ZrTi₇Si₈ (space group No. 47) was studied in revTPSS, where its mean density of states in a window of roughly ±0.4 eV centred on E_F equals 0.590 states/eV per atom. Sr₂HfNbO₆ (space group No. 87) (-2.25% biaxial (100) strain at constant perpendicular cell length) was studied in PBE, where its mean density of states in a window of roughly ±0.2 eV centred on E_F equals 0.234 states/eV per atom. Within MACE-MPA-0 (machine-learned potential), Al3Fe (space group Pm-3m) is found to have an atomic volume of 14 Å3/atom. Within WC, Nb₃VO₈ (space group No. 12) is found to have an atomic volume of 11 Å3/atom. MgMn2S4 (space group Fd-3m) was studied in LDA, where its atomic volume equals 17 Å3/atom. Within PBE, WZ aluminum arsenide (remark: doubtful: the k-points may have missed a band edge, or a crossing of bands) is found to have a computed electronic band gap of 1.8 eV. When AlAs (F-43m) is measured, the band gap is 2.16 eV (approximate). Within PBEsol, YInN₂ (space group No. 115) is found to have a computed direct band gap of 1.444 eV. Hf₂SSe₃ (space group No. 164) (P3̄m1 configuration, 25% heteroatomic pairs) was studied in PBE0 (remark: doubtful: it includes the strain energy of another functional's geometry), where its ΔE relative to the P3m1 configuration equals -0.006 meV atom⁻¹. ScCoBC (space group P4mm) was studied in PBEsol, where its ΔH_f equals -0.3 eV/atom. Within MACE-MPA-0 (machine-learned potential), Mg₆S₅Te (space group No. 156) (remark: without LO-TO splitting) is found to have an ω_max(Γ) of 367 cm⁻¹. Ni2AgSn (space group F-43m) was studied in WC, where its ΔH_f equals 0.2 eV/atom. SnSi₂Ge₃ (space group No. 119) was studied in revPBE, where its lowest zone-center optical phonon frequency (negative if imaginary) equals 61.63 cm⁻¹. hcp copper (biaxially strained by +1.6% in the (0001) plane) was studied in PBE, where its atomic volume equals 12 Å3/atom. When unstrained Cu (Fm-3m) is measured, the volume is 11.81 Å³/atom (diffraction). gamma-titanium monohydride (space group No. 131) (biaxially strained by -1.2% in the (001) plane) was studied in MACE-MPA-0 (machine-learned potential), where its atomic volume equals 10 Å3/atom. Within SevenNet-0 (machine-learned potential), InAlO3 (space group C2/m) is found to have a lowest zone-center optical phonon frequency (negative if imaginary) of -78.17 cm⁻¹. Within Tersoff (force field), Si₅Ge₃ (space group No. 215) (-2.25% axial strain in the [110] direction) is found to have an atomic volume of 21 Å3/atom. A two-dimensional crystal of carbon (C) (uniaxial strain ε_yy = +0.75%, y in-plane and ⊥ shortest lattice vector) was studied in PET-MAD-S 1.6 (machine-learned potential), where its ΔE vs. the undeformed cell equals 1.313 meV atom⁻¹ and its uniaxial membrane stress (negative in compression) equals 2.161 N/m. RuCo₂NiSi₈ (space group No. 10) (biaxially strained by -3.6% in the (100) plane) was studied in WC, where its mean density of states in a window of roughly ±0.4 eV centred on E_F equals 0.354 states/eV per atom. NbTa₂Si₆ (space group No. 21) was studied in rev-vdW-DF2, where its mean density of states in a window of roughly ±0.2 eV centred on E_F equals 0.372 states/eV per atom. Within rev-vdW-DF2, Re₂O₄Cl₅ (space group No. 1) (biaxially strained by +0.75% in the (001) plane) (remark: doubtful: the cell isn't fully relaxed) is found to have an atomic volume of 22 Å3/atom. Experimentally, unstrained Re2O4Cl5 (P1) has a volume of 22.82 Å³/atom (diffraction). sinoite (disilicon dinitride oxide) (+0.5% axial strain in the [001] direction) was studied in PBE, where its ΔE vs. the undeformed cell equals 0.252 meV atom⁻¹ and its longitudinal stress in uniaxial tension (+) or compression (−) equals 1.520 GPa. Within GW (G0W0 from PBE), Sr₂H₂ClBr (space group No. 99) (shear strain of +4.5% between the [110] and [001] directions) is found to have a computed direct band gap of 5.896 eV. Pt₂Ge (space group No. 62) (in the unit cell of Co₂Ge) was studied in PBE, where its mean density of states in a window of roughly ±0.4 eV centred on E_F equals 0.318 states/eV per atom. Within LDA, Ag₂ZnHgAs₂S₆ (space group No. 1) (in the unit cell of Ag₂CdHgAs₂S₆) is found to have a hole conductivity effective mass (directional harmonic mean) of 0.607 m_0. Within r2SCAN, Sr₂TiNbO₆ (space group No. 87) is found to have a mean density of states in a window of roughly ±0.2 eV centred on E_F of 0.219 states/eV per atom. B2 TiZn (space group Pm-3m) was studied in WC, where its atomic volume equals 15 Å3/atom. Within r2SCAN, Ta₆NbC₇ (space group No. 71) (biaxially strained by -0.5% in the (001) plane) is found to have an atomic volume of 11 Å3/atom. Within PBEsol, a two-dimensional crystal of cupric oxide (CuO) is found to have a mean density of states in a window of roughly ±0.4 eV centred on E_F of 0.455 states/eV per atom. Li₂Nd₃Fe₆ (space group No. 229) was studied in PBE, where its ΔH_f equals 0.2 eV/atom. Within PBE, W₄Pt₃ (space group No. 107) is found to have an atomic volume of 16 Å3/atom. Within PBE, cubic lithium antimonide (biaxially strained by +1.2% in the (111) plane) is found to have a cell length a of 6.603 Å, a mass density of 3.290 g cm⁻³, a ⟨d_NN⟩ of 2.834 Å, a min. Li–1NN distance of 2.833 Å, a maximum first-shell bond length around lithium of 2.868 Å and an out-of-plane strain normal to (111) of -0.021 %. Measurements on unstrained Li3Sb (β, Fm-3m) find a density of 3.34 g/cm³ (X-ray density). Measurements on unstrained Li3Sb (β, cubic, Fm-3m) find a = 6.56 Å. Heusler MnNi₂Sn (+1% axial strain in the [110] direction) was studied in PBEsol, where its magnetization M equals 1.0 μB per atom. Measurements on unstrained MnNi2Sn (L2_1 Heusler, Fm-3m) find a saturation moment per atom of 0.995 μB.